## YRuBi (space group F-43m)
MACE-MPA-0 (machine-learned potential) results
E$_f$: -0.24 eV atom⁻¹

## ClGaTe (space group Pnnm, no. 58), ultrathin sheet, 2-layer-thick film
DFT-LDA results
valence band maximum below the vacuum level: 6.54 eV

## wurtzite-derived zinc silicon nitride(100) surface, 7.9 Å thick film
r2SCAN meta-GGA results
calculated minimum direct band gap: 2.447 eV

## defect stannite zinc indium selenide (space group I-42m, no. 121)
DFT (PBEsol) results
electron band mass: 0.10 m_e

## VOCl (vanadium(III) oxychloride) (space group Pmmn, no. 59), ultrathin sheet, 2-layer-thick film
r2SCAN+D3(BJ) results
electron affinity (EA): 5.54 eV

## Ba2SrPt3Sb3 (space group R32)
DFT (PBEsol) results
volume per atom: 28.0 A^3/atom

## antifluorite sodium oxide(111) surface, 9.6 Å thick film
DFT-LDA results
calculated band gap: 1.65 eV

## chalcopyrite silver gallium selenide, Sb incorporated on the Se sublattice ($\mathrm{Sb_{Se}}$), 1 of 20 replaced
r2SCAN meta-GGA results
cell parameter a: 6.029 Å
cell parameter along the c axis: 11.05 Å
mean dopant-site bond length (CN = 4): 2.642 Å
per-atom volume change ΔV/V$_0$: 0.939 %

## Al$_2$Cd$_2$Mg$_3$ (space group Cm, no. 8)
PET-OMat-S (machine-learned potential) results
polycrystalline shear modulus in the Voigt-Reuss-Hill approximation: 17.12 GPa
aggregate Young's modulus Y (VRH): 46.07 GPa
highest Gamma-point phonon wavenumber of the calculated cell: 269.0 cm^-1

## scheelite-type lutetium orthovanadate(001) surface (space group I4$_1$/a, no. 88), 11.0 Å thick film
DFT (PBEsol) results
electron affinity (EA): 4.89 eV

## Cl$_6$CrV, ultrathin sheet
DFT (PBEsol) results
cell parameter a: 5.982 Å
average nearest-neighbor distance: 2.329 Å
vertical distance between the top and bottom atoms: 2.665 Å
average bond length from Cl to its 2 closest atoms: 2.338 Å

## Au2SnTe3 (space group Imm2), (100) surface, 9.1 Å film
DFT (PBE) results
work function Φ: 4.63 eV

## W2CoNi (space group Pmmm), (110) surface, 6.4 Å film
DFT (PBEsol) results
average nearest-neighbor distance: 2.551 Å
film thickness (nucleus to nucleus): 4.235 Å
smallest interatomic separation: 2.535 Å

## wurtzite indium antimonide(10-10) surface, 15.9 Å thick film
MACE-MPA-0 (machine-learned potential) results
specific surface energy: 0.37 J m⁻²

## chalcopyrite magnesium silicon arsenide, neutral Li interstitial ($\mathrm{Li_{i}}$), supercell of 32 atoms
DFT (PBEsol) results
calculated largest energy gap near the Fermi level: 0.972 eV
calculated ε(lowest unoccupied) − ε(highest occupied): 0.000 eV
expt.: undoped MgSiAs2 (I-42d): optical gap 1.83 eV (at an unstated temperature)

## CuSe$_2$ (copper diselenide) (space group Pnnm, no. 58), neutral H interstitial ($\mathrm{H_{i}}$), supercell of 24 atoms
DFT (PBEsol) results
max. displacement of host atoms: 0.431 Å

## Ba$_2$O$_6$SnTi (space group Fm-3m, no. 225), Nb incorporated on the Ti sublattice ($\mathrm{Nb_{Ti}}$), 1 of 4 replaced
DFT (PBE) results
remark: doubtful
substitution energy E$_{sub}$: 1.80 eV

## Fe$_2$Ni, film with its surfaces parallel to the (10-10) planes, film thickness ~10 Å, {211}-oriented with respect to the parent cubic axes, Mn in place of the outermost Fe
DFT-LDA results
work function Φ: 4.22 eV

## BiPd (space group P6$_3$/mmc, no. 194), neutral Pd-on-Bi antisite defect ($\mathrm{Pd_{Bi}}$), supercell of 32 atoms
DFT (PBEsol) results
average displacement of first-nearest-neighbor atoms away from the defect site: -0.080 Å
max. displacement of host atoms: 0.089 Å

## As$_3$O$_{12}$Pb$_2$Sb (space group P312, no. 149)
DFT (PBEsol) results
volume per atom: 13.2 A^3/atom

## VSi2, (0001) film, about 8 Å thick
DFT-LDA results
net magnetization: 0.10 Bohr magnetons per atom

## baddeleyite (zirconia), (010) surface plane, 10.5 Å thick film
DFT (PBE) results
valence band maximum below the vacuum level: 3.65 eV

## ScAl3N4 (space group Pm-3m)
PET-OMAD-S (machine-learned potential) results
bulk modulus K: 249 GPa

## HfNi$_4$W, film with its surfaces parallel to the (100) planes, t$_{film}$ ≈ 8 Å, surface ∥ parent {001}_tet, Co replacing the outermost Ni
DFT-LDA results
density of states within about 0.2 eV of the Fermi energy: 1.045 states/eV per atom
max. atomic spin moment m$_s$: 0.004 μ_B

## ZnTe (zinc telluride) (space group I-4m2, no. 119), neutral Zn-on-Te antisite defect ($\mathrm{Zn_{Te}}$), 32-atom supercell at -1% (001) epitaxial strain
DFT (PBE) results
average displacement of first-nearest-neighbor atoms away from the defect site: -0.228 Å
max. displacement of host atoms: 0.696 Å

## Al$_5$BiSb$_4$ (space group I-4m2, no. 119), Te incorporated on the Bi sublattice ($\mathrm{Te_{Bi}}$), 1 of 5 replaced
r2SCAN meta-GGA results
remark: doubtful: it includes the strain energy of another functional's geometry
substitution energy E$_{sub}$: 0.17 eV

## NbO$_8$TaY$_2$ (space group C2, no. 5), neutral missing O atom ($\mathrm{v_{O}}$) (site 1 of 4), 24-atom supercell, elemental reference states
MACE-MPA-0 (machine-learned potential) results
formation energy E$_f$: 6.10 eV

## HfSTe, neutral missing Hf atom ($\mathrm{v_{Hf}}$) in a sheet, +2.4% in-plane biaxial strain, 36-atom supercell, referenced to the pure elements
DFT (PBE) results
remark: doubtful: it includes the strain energy of another functional's geometry
formation energy E$_f$: 4.30 eV

## ordered Ta$_{0.5}$Nb$_{0.5}$C (space group P-6m2, no. 187), P incorporated on the C sublattice ($\mathrm{P_{C}}$), with 12.5% phosphorus
DFT (PBE) results
density of states within about 0.4 eV of the Fermi energy: 0.400 states/eV per atom

## Ag$_4$As$_2$Sr (space group R-3m, no. 166)
DFT (PBE) results
cell parameter a: 4.614 Å
cell parameter along the c axis: 24.42 Å
calculated density: 7.403 g/cc
average nearest-neighbor distance: 2.784 Å
smallest interatomic separation: 2.704 Å
expt.: a = 4.556 Å (single crystal, single-crystal X-ray diffraction)

## ordered Ga$_{0.4}$Al$_{0.6}$(010) surface (space group C2/m, no. 12), 10.3 Å thick film
r2SCAN meta-GGA results
remark: doubtful
density of states within about 0.2 eV of the Fermi energy: 0.459 states/eV per atom

## CuPt-ordered In$_{0.5}$Al$_{0.5}$P(11-20) surface (space group R3m, no. 160), 6.0 Å thick film
PBE+D3(BJ) results
remark: doubtful: it includes the strain energy of another functional's geometry
specific surface energy: 1.01 J m⁻²